Simulation summary

| Formula | Symmetry | experimental value | Theory | Result |
|---|---|---|---|---|
| inverse spinel magnesium orthotitanate | Imma | Mg2TiO4 (Fd-3m): formation enthalpy = -2165 kJ/mol, or -3.2056 eV/atom (298 K) | DFT (r2SCAN) | formation energy from the elements -3.14 eV per atom |
| C14 YMg$_{2}$ | - | volume = 25.65 Å³/atom (diffraction) | DFT (r2SCAN) | volume 26.1 Å3/atom |